DFT results

| crystal | symmetry | system | method | remark | result | lab value |
|---|---|---|---|---|---|---|
| α-quartz SiO2 | P3221 | -3% biaxial strain in the (0001) plane | HSEsol | - | computed bandgap energy 7.74 eV | unstrained SiO2 (quartz, P3121): band gap 9.0 eV (approximate) |
| Fe3Ni2 | C2/m | +1.2% equibiaxial strain in (100) | PBEsol | doubtful: the cells may differ in a second way, such as a distortion that only some of them made, so their differences needn't come from the stated change | average distance from each atom to its closest neighbor 2.365 Å; d_min(Ni–first shell) 2.326 Å; longest Ni–neighbour distance in the first coordination sphere 3.099 Å; lattice strain Δd/d_0 of the (100) planes -1.690 % | - |
| PdPt2 | P-3m1 | - | PBE | - | electronic density of states near the Fermi level (within about 0.2 eV) 1.894 states/eV per atom; ⟨v_F⟩ 3.353 10⁵ m/s | - |
| Sr2ZrNbO6 | P4/mmm | - | PBE | - | V/N 14.0 Å³/atom | - |
| BeZn2SSe2 | P3m1 | - | PBEsol | without LO-TO splitting | top zone-centre optical mode 528 cm^-1 | - |
| Pb3ZrTi2O9 | P4mm | - | SevenNet-l3i5 (machine-learned potential) | - | formation energy -2.34 eV per atom | - |
| 2H-WSe2 | P63/mmc | +4.5% shear strain between [1-100] and [0001] | PBE+D3(BJ) | - | average distance from each atom to its closest neighbor 2.532 Å; d_min(W–first shell) 2.532 Å; longest W–neighbour distance in the first coordination sphere 2.539 Å | - |
| Sr2HfSnO6 | P4/mmm | - | LDA | - | V/N 13.2 Å³/atom | - |
| PtPd2NiSi4 | Pm | +1% [010] uniaxial strain | PBEsol | - | cell parameter a 5.438 Å; length of lattice vector b 3.508 Å; c 5.876 Å; density 8.579 g cm⁻³; average distance from each atom to its closest neighbor 2.374 Å; d_min(Pt–first shell) 2.356 Å | - |
| WMo3Te8 | P-6m2 | +3% uniaxial strain along [0001], other dimensions held | rev-vdW-DF2 | - | electron effective mass m* 0.51 mₑ | - |
| Y2GeSiO7 | Cm | +1% [001] uniaxial strain | PBE | - | computed bandgap energy 4.57 eV | - |
| In3SbBi2 | Pmm2 | -1% equibiaxial strain in (001) | PBE+D3 | - | computed bandgap energy 0.00 eV | - |
| ordered Si2.5Ge0.5C2 | R3m | - | LDA | - | formation energy 0.00 eV per atom | - |
| PbSiGe2 | Pmm2 | -1.6% [100] uniaxial strain | PBEsol | - | electronic density of states near the Fermi level (within about 0.2 eV) 0.086 states/eV per atom; total energy per atom referenced to zero strain 1.881 meV per atom; uniaxial stress σ (positive in tension) -1.340 GPa | - |
| β-germanium(IV) nitride | - | initial structure: P63 | PBEsol | - | V/N 12.4 Å³/atom | - |
| Sr2TiPbO6 | Amm2 | - | PBEsol | doubtful: it includes the strain energy of another functional's geometry | formation energy -2.43 eV per atom | - |
| VTaC2 | R-3m | - | PBE | - | V/N 10.2 Å³/atom | - |
| D022 Pd3Ta | I4/mmm | - | MACE-MPA-0 (machine-learned potential) | - | elastic stiffness c44 135.9 GPa; Voigt-Reuss-Hill Poisson ratio ν_VRH 0.317; isotropic aggregate V_P 5.165 km s⁻¹; speed of sound (shear waves, polycrystal) 2.671 km s⁻¹; θ_D from the mean sound velocity 356.8 K | - |
| SnGeSi2Te8 | P3 | - | r2SCAN | - | V/N 49.7 Å³/atom | - |
| AgLiNb2O6 | R3 | - | mBJ | doubtful | electron effective mass m* 2.03 mₑ | - |
| Cu4Al3GaO8 | P-3m1 | - | PBEsol | doubtful | harmonic mean of the directional hole effective masses 4.029 mₑ | - |
| ordered Hf0.6Zr0.4S2 | - | two-dimensional structure, uniaxial Δa/a_0 = +1.5% at fixed transverse dimensions, with a the shortest lattice vector | PBEsol | - | electron affinity χ 5.24 eV | - |
| Na2Cu2TeO6 | C2/m | - | PBE0 | - | magnetic moment 0.00 Bohr magnetons per atom | - |
| CsCl-type RuGa | - | - | PET-MAD-S 1.6 (machine-learned potential) | - | V/N 13.5 Å³/atom | volume 13.64 Å³/atom (diffraction) |
| NaLiCu2Se2 | P4mm | - | MACE-MPA-0 (machine-learned potential) | without LO-TO splitting | top zone-centre optical mode 211 cm^-1 | - |
| YFe9Sn4 | I4/mcm | - | PBE | - | highest spin moment of any atom 2.420 μ_B | - |
| Pb2SnHfS6 | Amm2 | lattice fixed to that of Pb2SnTiS6 | r2SCAN | doubtful | harmonic mean of the directional hole effective masses 1.607 mₑ | - |
| FeB (iron monoboride) | Pnma | -0.5% [001] uniaxial strain | PBEsol | - | V/N 7.7 Å³/atom | unstrained FeB (Pnma): volume 8.23 Å³/atom (300 K, diffraction) |
| RbKMn2F8 | C2/m | - | r2SCAN | - | magnetic moment 0.33 Bohr magnetons per atom | - |
| Co21B6Ge2 | Fm-3m | - | PBE | - | magnetic moment 0.68 Bohr magnetons per atom | saturation moment per atom 0.406 μB (tau (Cr23C6 type), per Co atom, extrapolated to 0 K and infinite field) |
| Al5PAs4 | I-4m2 | - | PBE | - | harmonic mean of the directional hole effective masses 0.251 mₑ | - |
| CoAl (cobalt monoaluminide) | P-6m2 | - | PBEsol | - | electronic density of states near the Fermi level (within about 0.2 eV) 0.666 states/eV per atom; ⟨v_F⟩ 4.407 10⁵ m/s; spin polarization around the Fermi energy -11.64 %; highest spin moment of any atom 0.626 μ_B | - |